Simulation summary

lutetium pyrosilicate (Lu2Si2O7) [C2/m, No. 12], under biaxial strain of +2% in the (001) plane | HSE06@PBE | theoretical smallest direct gap 6.399 eV [measured: unstrained Lu2Si2O7 (C2/m): optical gap = 7.15 eV (10 K, exciton peak in synchrotron VUV luminescence excitation)]
h-BTO, +2% [1-100] uniaxial strain, lateral dimensions fixed | DFT (PBE) | theoretical smallest direct gap 1.783 eV [measured: unstrained BaTiO3 (tetragonal, P4mm): smallest direct gap = 3.05 eV (single crystal, 298 K, from k^2 extrapolation, optical absorption edge)]